Computed values

crystal  space group  case  measured  functional  remark  volume [Å³ per atom]
Ce2CdSnO6  R3  -  -  GGA-PBEsol  -  14.9
NiCuAl2  P4/mmm  +1% [001] uniaxial strain  -  GGA-PBEsol  -  12.3
Sn7SSe3Te3  Cm  -  -  GGA-PBEsol  -  28.0
NaTi2CAs  P4mm  -  -  GGA-PBEsol  -  19.0
S  P3121  +2.25% biaxial strain in the (0001) plane  unstrained S (Fddd): volume 25.78 Å³/atom (diffraction)  PET-OMAD-S+D3(BJ) (machine-learned potential)  doubtful: it relaxed to a cell whose proportions differ from the given one's by over 8%  21.1
LaFeO3  Pm-3m  at 20 GPa  LaFeO3 (Pnma) at ambient pressure: volume 12.10 Å³/atom (50 K, diffraction)  PET-OMat-S (machine-learned potential)  -  10.6
GeSi4C4Sn  Imm2  -1% biaxial strain in the (001) plane  -  DFT-LDA  -  12.5
Sc2H3P3O9  P63/m  -  volume 13.52 Å³/atom (293 K, diffraction)  MACE-MPA-0 (machine-learned potential)  -  14.2
Cd2MgS2Se  P3m1  -  -  GGA-PBE  -  26.3
Ga8TeSe7  P3m1  -1.6% biaxial strain in the (0001) plane  -  PBE+D3(BJ)  -  24.7
chalcopyrite copper aluminum disulfide  -  +2% [100] uniaxial strain  unstrained CuAlS2 (I-42d): volume 18.57 Å³/atom (diffraction)  SevenNet-l3i5 (machine-learned potential)  -  18.8
PbCdS2  Cm  -2.25% [001] uniaxial strain  -  GGA-PBE  -  23.6